DFT results

With PBEsol+DMFT, we obtain for monoclinic Co6Ag in C2/m a theoretical energy gap of 0.00 eV.
With rev-vdW-DF2, we obtain for CaSnO2 in Pmmn a median ħω of optical transitions of 1.814 eV.
With r²SCAN+rVV10, we obtain for cubic Mn3Sn in Pm-3n (in the V3Sn lattice) a density of states N(E) averaged over approximately E_F ± 0.2 eV of 0.545 states/eV per atom, a spin polarization around the Fermi energy of -34.17 % and a largest single-site spin moment (m_max) of 3.593 μ_B. Measurements on unstrained Mn3Sn (P63/mmc) find an ordered moment of 3 μB (for Mn, by neutron diffraction).
With rev-vdW-DF2, we obtain for monoclinic Cd2Sn2TeSSe2 in Cm an E_f of -0.40 eV/atom.